Cd5S2Se2Te (space group P1), Cm ordering, 58% unlike pairs / GGA-PBEsol / cell volume per atom: 22.2 Å³ per atom
TlGeTe3 (space group P21/m) / PET-OMat-S (machine-learned potential) / cell volume per atom: 31.8 Å³ per atom
hcp Ru (space group P63/mmc), (0001) in-plane biaxial strain of -0.8% / r²SCAN / cell volume per atom: 13.4 Å³ per atom [experimental value: unstrained Ru (P63/mmc): volume 13.57 Å³/atom (diffraction)]
barium tin oxide (BaSnO3) (space group R-3), under an applied pressure of 10 GPa / rigid-ion Morse (force field) / cell volume per atom: 14.9 Å³ per atom [experimental value: BaSnO3 (Pm-3m) at ambient pressure: volume 13.87 Å³/atom (diffraction)]
Mn4Co5 (space group I4/mmm) / PET-OMat-S (machine-learned potential) / cell volume per atom: 11.8 Å³ per atom
palladium nickel boride (PdNi3B2) (space group Fmm2) / r²SCAN / cell volume per atom: 9.4 Å³ per atom
Sr10N4SeS3 (space group P1), (010) in-plane biaxial strain of -2% / r²SCAN+D3(BJ) / cell volume per atom: 24.4 Å³ per atom
Pb3AsClBr2 (space group P4/mmm) / r²SCAN / cell volume per atom: 32.7 Å³ per atom
intermetallic Ta2MnPd9 (space group I4/mmm), -1.2% [100] uniaxial strain / MACE-MPA-0 (machine-learned potential) (remark: not the ground state) / cell volume per atom: 15.4 Å³ per atom
VMoCo8 (space group P4/m) / GGA-PBEsol / cell volume per atom: 10.8 Å³ per atom
In2Ge2S7 (space group Fd-3m), under an applied pressure of 6 GPa / r²SCAN / cell volume per atom: 19.3 Å³ per atom
intermetallic InBi (space group P4/nmm), +1% [110] uniaxial strain / MACE-MPA-0 (machine-learned potential) / cell volume per atom: 31.8 Å³ per atom [experimental value: unstrained InBi (P4/nmm): volume 29.88 Å³/atom (diffraction)]
Sn4S2SeTe (space group R3m) / PET-OMat-S (machine-learned potential) / cell volume per atom: 27.7 Å³ per atom
HAlSeO5 (space group C2/c) / HSE / cell volume per atom: 10.6 Å³ per atom
Mg2SeTe (space group Cm), P3m1 order / MACE-MPA-0 (machine-learned potential) / cell volume per atom: 30.7 Å³ per atom
intermetallic Pt5Ni7 (space group P2) / MEAM (force field) / cell volume per atom: 12.7 Å³ per atom
lanthanum iridium palladium antimonide (LaIrPdSb2) (space group P4/nmm), -1.5% [001] uniaxial strain / r²SCAN / cell volume per atom: 22.3 Å³ per atom
LaCoO3 (space group Imma) / GGA-PBEsol (remark: doubtful) / cell volume per atom: 10.9 Å³ per atom [experimental value: LaCoO3 (Pm-3m): volume 11.15 Å³/atom (diffraction)]
intermetallic Co3GaAl2In (space group C2/m) / PET-OMat-S (machine-learned potential) / cell volume per atom: 14.2 Å³ per atom
C12H12CrO6 (space group R3) / r²SCAN+D3(BJ) / cell volume per atom: 9.6 Å³ per atom [experimental value: volume 10.30 Å³/atom (293 K, diffraction)]
La4Ag2PbGa (space group R-3m) / r²SCAN / cell volume per atom: 28.8 Å³ per atom
intermetallic CrMnCu6 (space group P4/mmm) / PET-OMat-S (machine-learned potential) (remark: not the ground state) / cell volume per atom: 12.6 Å³ per atom
Ge4SiC3 (space group Pmm2), under an applied pressure of 2 GPa / r²SCAN+rVV10 / cell volume per atom: 16.4 Å³ per atom
Co4Rh (space group I4/m) / PET-OMat-S (machine-learned potential) / cell volume per atom: 11.7 Å³ per atom